At the r²SCAN level, Cu2InGaSe4 (I-4) shows a volume of 23 Å³/atom.
At the PET-OMat-S (machine-learned potential) level, ordered AlP0.75Sb0.25 (#121) shows a volume of 23 Å³/atom.
Experiment gives PtMnF6 (R-3) a volume of 13.30 Å³/atom (diffraction). At the HSE06 level, PtMnF6 (#148) shows a volume of 14 Å³/atom.
According to HSE06, GaAgZr (#38) has a volume of 18 Å³/atom.
At the PBEsol level, NiIrMnV (#47) (under uniaxial strain of -1% in the [100] direction) (remark: doubtful) shows a volume of 12 Å³/atom.
In the lab, PbSe (Fm-3m) shows a volume of 28.45 Å³/atom (120 K, diffraction). According to GFN1-xTB (tight binding), clausthalite (PbSe) has a volume of 26 Å³/atom.
In the lab, BaCO3 (Pnma) shows a volume of 15.23 Å³/atom (298 K, diffraction). At the WC level, BaCO3 (#44) shows a volume of 16 Å³/atom.
At the rSCAN level, Ni2GaAl (P63/mmc) shows a volume of 13 Å³/atom.
According to r²SCAN, Ga2Ru (#70) (P = 9 GPa) has a volume of 13 Å³/atom.
Measurements on unstrained HfO2 (P21/c) find a volume of 11.53 Å³/atom (diffraction). According to r²SCAN, ferroelectric orthorhombic HfO2 (biaxially strained by -3% in the (001) plane) has a volume of 11 Å³/atom.
According to PBEsol, SrBaH3I (#12) has a volume of 21 Å³/atom.
According to PBEsol, Sn2Ge4Se2Te3S (Cm) has a volume of 25 Å³/atom.